Simulation summary

[LDA] C2SiTi (R3m), (11-20) surface plane, 9.5 Å film: electron affinity = 3.5 eV
[PBE] AlIn3SbAs3 (R3m), neutral As-on-In antisite, 32-atom cell, from the pure elements (remark: doubtful: it includes the strain energy of another functional's geometry): defect formation energy = 1.3 eV
[MS2] Ge3SiSn2 (P3m1), substitutional indium impurity at the tin site (next to 3 Ge and 1 Si), 1 in 8: density of states within about 0.4 eV of the Fermi level = 0.139 states/eV per atom
[MACE-MPA-0 (machine-learned potential)] PdPtSi (I-4m2) (remark: doubtful; without LO-TO splitting): top optical phonon = 296 cm⁻¹
[PET-OMat-S+D3(BJ) (machine-learned potential)] ordered Hf0.75Zr0.25O2 (I-42m), substitutional silicon impurity at the hafnium site (site 2 of 2), 1 in 12: substitution energy = 3.0 eV
[r2SCAN] PbSb2O6-type CaSb2O6 (P-31m), (11-20) surface, 7.9 Å film: electron affinity = 5.3 eV
[GFN1-xTB (tight binding)] AgBr2Cu (P-4m2): calculated widest gap near the Fermi level = 2.111 eV, calculated gap between filled and empty levels = 2.111 eV
[HSE06@PBE] I2Li4O (I4/mmm), ultrathin sheet, 2 layers: calculated band gap = 5.5 eV
[MACE-MPA-0 (machine-learned potential)] In4Ga2As5P (Cm): energy of formation = -0.3 eV per atom
[PET-MAD-S 1.6 (machine-learned potential)] C2TaV (R-3m), (11-20) surface plane, 6.2 Å film: surface energy = 3.5 J/m²
[MS2] stishovite (O2Si): calculated band gap = 5.7 eV [lab value: optical gap = 8.75 eV (single crystal, 290 K, optical absorption threshold)]
[PET-OMat-S (machine-learned potential)] orthorhombic Ni3Sn2, (001) surface plane, 8.2 Å film: surface energy = 1.2 J/m²
[r2SCAN] SrCa5 (C2/m), (100) surface, 6.5 Å film (remark: doubtful: it includes the strain energy of another functional's geometry): surface energy = 0.5 J/m²
[PBEsol] normal spinel Ga2MgO4: volume = 10 Å³ per atom
[PBE+D3] ordered InTe0.5Se0.5 (R3m), ultrathin sheet, 3 layers (remark: doubtful): ionization potential = 5.3 eV
[HSE06@PBE] Si, (111) surface plane, 12.6 Å film, hydrogen-capped: calculated smallest direct gap = 2.428 eV [lab value: bulk Si (Fd-3m): smallest direct gap = 3.48 eV]
[r2SCAN+SOC] AlGaInSb3 (Imm2), (100) surface plane, 11.1 Å film (remark: doubtful: it includes the strain energy of another functional's geometry): surface energy = 0.5 J/m²
[PBE+D3(BJ)] Sn5ZnO6 (Pmm2) (remark: without LO-TO splitting): top optical phonon = 534 cm⁻¹
[PBEsol] Pt2SSeTe2 (P3m1), (11-20) surface, 3.9 Å film: surface energy = 0.7 J/m²
[PBEsol] In2BrI (Amm2), (110) surface, 9.8 Å film: ionization potential = 4.9 eV
[PBE] CuAu-I In0.5Al0.5As: lattice constant a = 4.204 Å, lattice constant c = 5.945 Å
[PET-OMAD-S (machine-learned potential)] Cu6P5Sr2 (I4/mmm), (101) surface plane, 4.1 Å film: surface energy = 0.9 J/m²
[PW91] BiS2 (C2/m), (001) surface plane, 22.0 Å film: calculated smallest direct gap = 1.276 eV
[rev-vdW-DF2] WMoSe2Te2 (P-6m2): lattice constant a = 3.413 Å, lattice constant c = 13.61 Å